hcp rhenium (P6₃/mmc, hexagonal), at 15 GPa by EAM (force field) -> atomic volume 14 Å³ per atom; vs experiment: Re (P63/mmc) at ambient pressure: volume = 14.71 Å³/atom (diffraction)